First-principles data

Calculations on HfAg$_{2}$BeS$_{4}$ (I$\bar{4}$2m) with r2SCAN0 yield a mean atomic volume of 21 Å^3/atom. Calculations on CuFe$_{4}$Hf (F$\bar{4}$3m) with DFT (LDA) yield a mean atomic volume of 12 Å^3/atom. Calculations on ordered Zr$_{0.5}$Ti$_{0.5}$TaNb$_{2}$Ge$_{2}$ (Pmm2) with DFT-r2SCAN yield a mean atomic volume of 17 Å^3/atom. With optB88-vdW, we obtain for BiO$_{2}$ (I4$_{1}$/amd) a mean atomic volume of 19 Å^3/atom. In experiments on BiO2 (P21/m), the volume is 23.80 Å³/atom (298 K, diffraction). Calculations on C4H12Si (Pnma) (at 4 GPa) with r2SCAN+D3(BJ) yield a mean atomic volume of 7 Å^3/atom. With DFT-HSE06, we obtain for ordered AgBS$_{1.5}$Se$_{0.5}$ (C2) (C2 order with 46% unlike pairs) a mean atomic volume of 17 Å^3/atom. Calculations on CHF$_{3}$ (P6$_{3}$) (at 8 GPa) with DFT (LDA) yield a mean atomic volume of 8 Å^3/atom. Calculations on CuAg$_{2}$PO$_{4}$ (P1) (-1.6% uniaxial strain along [001]) with DFT-r2SCAN yield a mean atomic volume of 13 Å^3/atom. With DFT-PBEsol, we obtain for Ca$_{4}$N$_{2}$Se (Cmcm) (at 5 GPa) a mean atomic volume of 18 Å^3/atom. Calculations on Cu$_{5}$La (F$\bar{4}$3m) with DFT-r2SCAN yield a mean atomic volume of 15 Å^3/atom. Calculations on Ti2O (P42/mnm) with r2SCAN+SOC yield a mean atomic volume of 12 Å^3/atom. Calculations on γ-GaSe (R3m) (at 4.5 GPa) with PET-OMAD-S+D3(BJ) (machine-learned potential) yield a mean atomic volume of 21 Å^3/atom. Experimentally, GaSe (P63/mmc) at ambient pressure has a volume of 24.24 Å³/atom (diffraction). With DFT-PBEsol, we obtain for wurtzite-derived TiZnN$_{2}$ a mean atomic volume of 12 Å^3/atom. Calculations on CdCaOS (P6$_{3}$mc) (+1.5% uniaxial strain along [0001]) with SCAN yield a mean atomic volume of 20 Å^3/atom. With DFT-PBEsol, we obtain for SnAl$_{2}$N (P6$_{3}$/mmc) a mean atomic volume of 15 Å^3/atom. With DFT-PBEsol, we obtain for ZnCaSi (P$\bar{6}$m2) a mean atomic volume of 21 Å^3/atom. Calculations on AlCuSe$_{2}$ (R3m) with DFT-r2SCAN yield a mean atomic volume of 22 Å^3/atom. Experimentally, AlCuSe2 (I-42d) has a volume of 21.54 Å³/atom (diffraction). With DFT-r2SCAN, we obtain for Al$_{5}$Ni$_{3}$Pt$_{2}$ (P2/m) a mean atomic volume of 13 Å^3/atom. With PET-OMat-S (machine-learned potential), we obtain for Mn$_{2}$Pt$_{3}$Co$_{4}$ (C2/m) (-1.2% biaxial strain in the (001) plane) a mean atomic volume of 13 Å^3/atom. Calculations on Kr (Fm$\bar{3}$m) with rVV10 yield a mean atomic volume of 42 Å^3/atom. With DFT-PBEsol, we obtain for AgCdY$_{10}$ (I4/mmm) a mean atomic volume of 29 Å^3/atom. With SCAN+rVV10, we obtain for LiCaAs (P$\bar{6}$m2) a mean atomic volume of 21 Å^3/atom. With DFT-r2SCAN, we obtain for ordered Cs$_{0.25}$Rb$_{0.75}$GdTe$_{2}$ (R$\bar{3}$m) a mean atomic volume of 39 Å^3/atom. With DFT-PBEsol, we obtain for RuZr$_{2}$Hf$_{3}$N$_{6}$ (P3m1) a mean atomic volume of 12 Å^3/atom.